Calculated properties

Q: What does HSE give for InAlSi2S6 (space group I4/mcm)?
A: The theoretical band gap is 2.8 eV.

Q: What does r2SCAN+rVV10 give for Bi2SbSe5 (space group C2/m)?
A: The theoretical band gap is 0.4 eV.

Task: estimate the r²SCAN result for Ba3WInP4 (space group P-1).
Answer: theoretical band gap 0.0 eV

Task: estimate the r2SCAN+U result for Ni2MnGeO6 (space group R3).
Answer: theoretical band gap 2.4 eV

Q: What does HSE give for Cs2MnGaO4(OH)4 (space group I-4)?
A: The theoretical band gap is 2.5 eV.

Task: estimate the r2SCAN+rVV10 result for Ru2OBr2Cl4 (space group Cm).
Answer: theoretical band gap 0.7 eV

Q: What does r²SCAN give for Zr4V3CrAs4 (space group Pmmm)?
A: The theoretical band gap is 0.0 eV.

Q: What does r2SCAN+rVV10 give for K2NiN2H2 (space group C2/m)?
A: The theoretical band gap is 1.1 eV.

Task: estimate the HSE result for K2Ba6Cr2ZrTiRu4O24 (space group C2/m).
Answer: theoretical band gap 2.1 eV

Q: What does DD-RSH-CAM with spin-orbit coupling give for Rb2GeF6 (space group P4_2/mnm)?
A: The theoretical band gap is 13.5 eV.

Task: estimate the r2SCAN+rVV10 result for Ca3C3I2 (space group Cmcm).
Answer: theoretical band gap 1.4 eV

Task: estimate the r2SCAN+rVV10 result for InAlSnO5 (space group P2/m).
Answer: theoretical band gap 2.6 eV

Task: estimate the r2SCAN+rVV10 result for CoGa2Se3 (space group P-3m1).
Answer: theoretical band gap 0.0 eV

When LaTaON2 (C2/m) is measured, the band gap is 1.99 eV (powder, diffuse reflectance).
Task: estimate the HSE result for LaTaON2 (space group Ima2).
Answer: theoretical band gap 2.0 eV

Task: estimate the HSE result for Ga2IrO6 (space group C2).
Answer: theoretical band gap 1.3 eV

Task: estimate the GW (G0W0@r2SCAN) result for S6O18 (space group P-1).
Answer: theoretical band gap 9.6 eV

Q: What does HSE give for Rb7K2Pt2C4I5 (space group P2_1/m)?
A: The theoretical band gap is 1.6 eV.

Task: estimate the HSE result for LiBe4N3 (space group Cmcm).
Answer: theoretical band gap 4.9 eV

Q: What does r²SCAN give for PdAl2O4 (space group P2_1/c)?
A: The theoretical band gap is 1.9 eV.

Q: What does r²SCAN give for SrSb2B2O7 (space group R32)?
A: The theoretical band gap is 2.8 eV.

Q: What does HSE give for Cd2AlAsS2 (space group R3m)?
A: The theoretical band gap is 2.0 eV.

Q: What does r²SCAN give for Ta13Ge2 (space group P4_2/m) (nonmagnetic calculation)?
A: The theoretical band gap is 0.0 eV.

Task: estimate the r²SCAN result for V2Cr3Si (space group P-3m1) (nonmagnetic calculation).
Answer: theoretical band gap 0.0 eV

Task: estimate the r2SCAN+rVV10 result for LiZn2FeTe4 (space group I-42m).
Answer: theoretical band gap 0.7 eV